Computed values

* ordered ZnS0.5Se0.5 (space group #160), (11-20)-oriented surface, 5.8 Å film: DFT-PBE calculated electronic band gap 2.18 eV
* CoNiAl2 (space group Cmcm): EAM (force field) G_Hill 90.31 GPa, Young's modulus (Voigt–Reuss–Hill average) 228.4 GPa
* indium monotelluride (space group #12), (0 1 0)-oriented surface, 8.8 Å film: HSEsol calculated direct band gap 1.144 eV [measured: bulk InTe (tetragonal TlSe-type, I4/mcm): band gap = 0.4 eV (77 K, scanning tunnelling spectroscopy)]
* GeSe2 (space group I-42d), (110) surface, 12.8 Å film: DFT-PBE calculated electronic band gap 1.45 eV [measured: bulk GeSe2 (amorphous): optical gap = 2.2 eV (optical absorption)]
* MoSiC2 (space group P-4m2), neutral Si vacancy, 32-atom cell, from the pure elements: DFT (LDA) (remark: doubtful: it includes the strain energy of another functional's geometry) energy of formation 2.48 eV
* ZnCdGaAl3O8 (space group #160), F_{i}^0 defect, 28-atom cell: DFT-PBE total magnetic moment per cell 1 μB, maximum atom-resolved spin moment 0.549 μB
* wurtzite HgSe (space group P63mc), (10-10) surface, 11.3 Å film: DFT-PBEsol calculated direct band gap 0.273 eV [measured: bulk HgSe (F-43m): band gap = 0.0 eV (zero-gap material)]
* cubic boron nitride, (1 1 0)-oriented surface, 10.2 Å film: DFT-PBEsol average nearest-neighbor distance ⟨d_NN⟩ 1.523 Å, z_max − z_min of the slab's atomic positions 8.919 Å, shortest interatomic distance d_min 1.454 Å
* ordered Sn0.9Si0.1 (space group #8), V_{Sn}^0 defect (site 7 of 9), 30-atom cell: DFT-PBEsol near-Fermi-level density of states (DOS, window half-width ≈ 0.4 eV) 0.306 states/eV per atom
* lead(II) bromide (space group #64), sheet, 2 layers: HSE06@PBE valence band maximum below the vacuum level 7.49 eV
* AgCrTe2 (space group #164), (11-20)-oriented surface, 8.3 Å film: AM05 (remark: doubtful: it includes the strain energy of another functional's geometry) γ_surf 0.47 J/m²
* BiSb3Te6, sheet: PET-OMAD-S (machine-learned potential) heat of formation -0.12 eV/atom
* BeZnS2 (space group #115): PBE+U ΔE_mix vs. F-43m BeS and F-43m ZnS 37.84 meV/atom
* indium antimonide, (1 1 0)-oriented surface, 13.8 Å film: DFT-PBEsol conduction band minimum below the vacuum level 4.03 eV [measured: electron affinity = 4.59 eV (single crystal, (110) face, photoelectric threshold minus gap)]
* ordered Sc0.6Al0.4N (space group #166), V_{Sc}^0 defect (site 1 of 2), 40-atom cell: PBE0 (remark: doubtful: the moment doesn't fit the electron count, so bands are partly filled on this k-mesh) calculated widest DOS gap near the Fermi level E_F 1.652 eV, calculated gap between the highest occupied and lowest unoccupied levels 0.000 eV, total magnetic moment per cell 1.25 μB, maximum atom-resolved spin moment 0.248 μB
* rutile titanium dioxide, (0 0 1)-oriented surface, 4.4 Å film: DFT-PBE calculated direct band gap 1.440 eV [measured: bulk TiO2 (rutile, P42/mnm): smallest direct gap = 3.2 eV]
* ThCr2Si2-type BaRh2As2 (space group I4/mmm), (101) surface, 7.7 Å film: MACE-MPA-0 (machine-learned potential) γ_surf 0.71 J/m²
* BeSiP2 (space group #160), V_{Be}^0 defect, 52-atom cell: mBJ (remark: doubtful) total magnetic moment per cell 0.001 μB
* Ru3Ga4 (space group #12), under -0.5% of biaxial strain in the (100) plane: DFT-PBEsol near-Fermi-level density of states (DOS, window half-width ≈ 0.4 eV) 0.716 states/eV per atom
* ordered W0.25Mo0.75Te2 (space group #44), V_{Te}^0 defect (site 3 of 4), 24-atom cell: r2SCAN+rVV10 average nearest-neighbor outward relaxation at the defect site -0.074 Å, max. displacement of host atoms 0.089 Å
* ordered AlAs0.5Sb0.5 (space group #160), (11-20)-oriented surface, 4.2 Å film: WC conduction band minimum below the vacuum level 3.65 eV
* ordered Si2.5Ge0.5N4 (space group #6), V_{N}^0 defect (site 5 of 8), 28-atom cell: DFT-PBE (remark: doubtful) total magnetic moment per cell 0.484 μB, maximum atom-resolved spin moment 0.069 μB
* InGa5As5Sb (space group #156), As_{Ga}^0 defect (site 5 of 5), 36-atom cell, from the pure elements: DFT-PBE (remark: doubtful: it includes the strain energy of another functional's geometry) energy of formation 1.86 eV
* Ga4AlN3P2 (space group #160), (11-20)-oriented surface, 5.1 Å film: DFT (LDA) valence band maximum below the vacuum level 5.36 eV